r2SCAN gives Au5AgGa (P4/mmm) an atomic volume of 18.0 Å³ per atom.
r2SCAN gives B$_{2}$Ru (Pmmn) (biaxially strained by -1% in the (100) plane) an atomic volume of 8.9 Å³ per atom. Experiment gives unstrained B2Ru (Pmmn) a volume of 8.97 Å³/atom (diffraction).